[HSE06@PBE] rhombohedral SbI3 (R-3): computed band gap = 2.56 eV; vs expt.: band gap 2.1 eV (single crystal, 295 K, optical absorption)
[GW (G0W0@PBE)] rock salt MgO, +3% equibiaxial strain in (111), other strain components zero: computed band gap = 6.35 eV; vs expt.: unstrained MgO (Fm-3m): band gap 7.8 eV
[HSE06@PBE] In4GaB3N8 (#156): computed band gap = 1.13 eV
[GW (G0W0@PBE)] Na3Cl2Br (#187), under biaxial strain of +1.5% in the (0001) plane: computed band gap = 6.52 eV
[HSE06@PBE] GaAl2Sb3 (#44): computed band gap = 1.26 eV
[WC] BaSrSi4 (#10): computed band gap = 0.00 eV
[DFT (PBE)] Hf3SnSe2S6, freestanding sheet, both in-plane lattice constants changed by +1.5%: computed band gap = 0.00 eV
[GW (G0W0@PBE)] La2BiF2Cl (#99): computed band gap = 0.44 eV
[DFT (PBEsol)] CuInSn2 (#164), keeping the AuInSn2 lattice: computed band gap = 0.00 eV
[PBE0] Y2Al3BN6 (#156): computed band gap = 3.61 eV
[r2SCANh] chalcopyrite ZnSnSb2: computed band gap = 0.60 eV; vs expt.: band gap 0.4 eV (chalcopyrite)
[r2SCAN+D3(BJ)] Mo2S3Te (#156), under biaxial strain of -4.5% in the (0001) plane: computed band gap = 0.60 eV
[AM05] W2MoGeSi5 (#8): computed band gap = 0.00 eV
[DFT (PBEsol)] Al2PSb (R3m), -1.5% biaxial strain in the (10-10) plane, other dimensions held: computed band gap = 0.26 eV
[DFT (PBE)] SiC (#156), +3% equibiaxial strain in (10-10), other strain components zero: computed band gap = 1.50 eV; vs expt.: unstrained SiC (6H, P63mc): band gap 3.0 eV (298 K)
[PBE+D3(BJ)] In2TeSe (#160), -4.5% equibiaxial strain in (0001), other strain components zero: computed band gap = 0.59 eV
[HSE06@PBE] chalcopyrite ZnGeP2 (#122), under uniaxial strain of +0.5% in the [001] direction: computed band gap = 1.88 eV; vs expt.: unstrained ZnGeP2 (I-42d): band gap 2.2 eV
[DFT (LDA)] Y5InN6 (#12): computed band gap = 0.50 eV
[GLLB-SC] WMoSe4 (#187): computed band gap = 1.23 eV; vs expt.: Mo0.5W0.5Se2 (monolayer, P63/mmc): optical gap 1.65 eV (monolayer, 12 K, photoluminescence)
[GW (G0W0@PBE)] SrLaGaO4 (#107), under biaxial strain of +1.5% in the (110) plane: computed band gap = 5.21 eV
[DFT (PBE)] NaNbCl6, sheet, -1.5% biaxial strain in its plane: computed band gap = 2.32 eV
[DFT (LDA)] VNbCSi (#160), under biaxial strain of -1% in the (0001) plane: computed band gap = 0.00 eV
[HSE06@PBE] KBiHf2O6 (#38): computed band gap = 5.20 eV
[hybrid DFT (HSE06)] WSeTe (#156): computed band gap = 1.04 eV
[GW (G0W0@PBE)] BAlNP (#160), +2% equibiaxial strain in (0001), other strain components zero: computed band gap = 1.87 eV
[DFT (LDA)] CuIrNiAl (#160): computed band gap = 0.00 eV
[hybrid DFT (HSE06)] GeSi2O6 (#21), pressure: 12 GPa: computed band gap = 6.72 eV
[DFT (PBEsol)] 1:2 ordered perovskite Ba3MgNb2O9, pressure: 7.5 GPa: computed band gap = 2.88 eV
[PBE0@PBE] HfZr3O8 (P-4m2): computed band gap = 6.88 eV
[DFT (r2SCAN)] L12 Fe3Pd (Pm-3m): computed band gap = 0.00 eV
[WC] CoPdNi2 (#160): computed band gap = 0.00 eV
[PBE0] CdScInO4 (#160), under uniaxial strain of +3% in the [0001] direction: computed band gap = 3.14 eV